Simulation summary

r2SCAN predicts that a (100)-oriented InI surface in Cmcm (9.5 Å film) has a computed band gap of 2.04 eV.

PBE0@PBE predicts that a (100) slab of GeSiN2O (about 10 Å thick (on the ordered crystal's own axes), with As for the outermost N) has a computed band gap of 3.06 eV.

HSE06 gives a (11-20) slab of SrMg2CO (about 8 Å thick (on the ordered crystal's own axes), with Pb for the outermost Sr) a computed band gap of 1.12 eV.

WC predicts that a (110) slab of HgMgS2 (about 11 Å thick ({100} on the underlying cubic axes), with Pb for the outermost Hg) has a computed band gap of 0.00 eV.

PBEsol predicts that the (11-20) surface of CoAuIn2Al2 in R-3m (6.3 Å film) has a computed band gap of 0.00 eV.

LDA predicts that the (10-11) surface of rhombohedral Sb in R-3m (7.2 Å film) has a computed band gap of 0.00 eV. Measurements on bulk Sb (amorphous) find a band gap of 0.1 eV.

r2SCAN+D3(BJ) predicts that a (010)-oriented HfTaNbC3 surface in Imm2 (11.2 Å film) has a computed band gap of 0.00 eV.

GW (G0W0 from PBE) predicts that LaYAl2O6 in R32 has a computed band gap of 6.90 eV.

SCAN gives a (0001)-oriented trigonal Te surface in P3_121 (7.9 Å film) a computed band gap of 0.00 eV. In the lab, bulk Te (P3121) shows a band gap of 0.32 eV (298 K).

r2SCAN+rVV10 predicts that an isolated sheet of Bi2Te3 in R-3m (1 layer) has a computed band gap of 1.30 eV. Experiment gives Bi2Te3 (rhombohedral tetradymite, R-3m) a band gap of 0.14 eV (film, 10 layers, 300 K, ARPES).

HSE06@PBE predicts that a (010)-oriented LiC surface in Immm (21.7 Å film) has a computed band gap of 3.99 eV.

HSE06@PBE gives a (110)-oriented CsCl-type CsBr surface in Pm-3m (12.0 Å film) a computed band gap of 5.05 eV. When bulk CsBr (Pm-3m) is measured, the band gap is 7.3 eV.

PBE gives the (101) surface of Ta2Co in I4/mcm (5.8 Å film) a computed band gap of 0.00 eV. Measurements on bulk Ta2Co (C16, I4/mcm) find a band gap of 0 eV (a metal, no gap).

LDA gives AlIn3Ga2P2Sb4 in C2 a computed band gap of 0.00 eV.

r2SCAN gives the (11-20) surface of Ga2BSbAs2 in P3m1 (5.8 Å film) a computed band gap of 0.25 eV.

HSE03 predicts that YScAl2N4 in Cmmm has a computed band gap of 1.67 eV.